Calculated properties

Within evGW0@r²SCAN, AlB₂N₃ (space group P3m1) ((11-20) in-plane biaxial strain of +2%, no out-of-plane cell relaxation) is found to have a theoretical band gap of 4.68 eV.
KLiMgTe₂ (space group Cm) was studied in r2SCAN, where its mean electronic relative permittivity equals 4.394 and its long-wavelength refractive index (mean over directions) equals 2.096.
KLiSnS2 (space group C2/m) (at 4 GPa) was studied in PBEsol, where its lowest optical phonon at the zone centre (negative if imaginary) equals 31.85 cm⁻¹.
Within LDA, Co₅Al₄Ge (space group P4/mmm) (uniaxial ε_[001] = +1%, ε⊥ = 0) is found to have a theoretical band gap of 0.00 eV.
Ni₃Ag₂Bi (space group P-6m2) was studied in SevenNet-0 (machine-learned potential), where its lowest optical phonon at the zone centre (negative if imaginary) equals -34.96 cm⁻¹.
CaMgNi₄ (space group F-43m) was studied in r2SCAN, where its volume equals 13.9 Å³/atom.
lithium gallium ditelluride (LiGaTe₂) (space group R-3m) was studied in MS1, where its formation energy equals -0.43 eV/atom.
Within r2SCAN, Rb₂InBiI₆ (space group R-3) ((11-20) plane strained biaxially by -1.2%) is found to have a lowest optical phonon at the zone centre (negative if imaginary) of 18.66 cm⁻¹.
Within HSE06, ordered Ba₀.₇₅Ca₀.₂₅Te (space group Cmmm) ((001) plane strained biaxially by -2%) is found to have a theoretical smallest direct gap of 2.173 eV.
K₂ZnS₂ (space group Ibam) was studied in HSE06, where its density equals 2.596 g/cm³, its mean distance to the nearest neighbour equals 2.711 Å, its lattice constant a equals 6.760 Å, its lattice constant b equals 12.65 Å, its lattice constant c equals 6.212 Å and its mean distance from the S site to its 2 nearest neighbours equals 2.386 Å. Experimentally, it has a = 6.739 Å (300 K, powder XRD, on the paper's own axes).
FeAs₂O (space group Pmc2₁) was studied in r²SCAN+D3(BJ), where its volume equals 19.0 Å³/atom.
Ca₂AuO₂Br (space group R-3m) was studied in PBEsol, where its volume equals 19.5 Å³/atom.
Within AM05, NbVN2 (space group Pmm2) (2 + 2 superlattice) is found to have a density of states within about 0.4 eV of the Fermi level of 0.211 states/eV per atom.
Within WC, MgZrAuAg (space group F-43m) is found to have a density of states within about 0.2 eV of the Fermi level of 0.440 states/eV per atom and a mean Fermi velocity of 5.046 10⁵ m/s.
Rb₂Cs₂ThO₄ (space group C2/m) was studied in SevenNet-l3i5 (machine-learned potential), where its shear modulus (Hill average) equals 11.74 GPa, its Young's modulus (Hill average) equals 29.81 GPa, its Poisson's ratio (Hill average) equals 0.270, its longitudinal speed of sound in a polycrystal equals 2.716 km/s, its transverse speed of sound in a polycrystal equals 1.525 km/s and its elastic Debye temperature equals 168.8 K.
Within PBEsol, scheelite-type barium tungsten oxide (space group I4₁/a) (relaxed from C2/c) is found to have a volume of 16.4 Å³/atom.
Within PBEsol, Fr₂Au₂SeS (space group Amm2) is found to have a volume of 35.5 Å³/atom.
Pd5Sn (space group R32) (on the lattice of Au5Sn) was studied in HSE06, where its theoretical band gap equals 0.00 eV.
silver tetrathiotungstate (Ag₂WS₄) (space group I-42m) was studied in HSE06, where its theoretical smallest direct gap equals 2.489 eV.
Within PET-OMat-S (machine-learned potential), HfGaAs (space group P4/nmm) is found to have an elastic constant C44 of 17.94 GPa, a Poisson's ratio (Hill average) of 0.348, a longitudinal speed of sound in a polycrystal of 3.812 km/s, a transverse speed of sound in a polycrystal of 1.841 km/s and an elastic Debye temperature of 230.5 K.
SrCaAlGa (space group F-43m) was studied in LDA (remark: without LO-TO splitting), where its highest zone-center phonon frequency equals 200 cm-1.
cadmium tin nitride (CdSnN₂) (space group I-42d) (with the lattice vectors of CdGeN₂) was studied in CAM-B3LYP, where its theoretical band gap equals 4.01 eV.
Within GFN1-xTB (tight binding), ordered Si₀.₁₂₅Ge₀.₈₇₅ (space group P-4m2) is found to have a volume of 24.0 Å³/atom.
Within r2SCAN, Li₂GeMoN₄ (space group I-4) (remark: doubtful: two programs disagree under PBEsol) is found to have a formation energy of -0.56 eV/atom.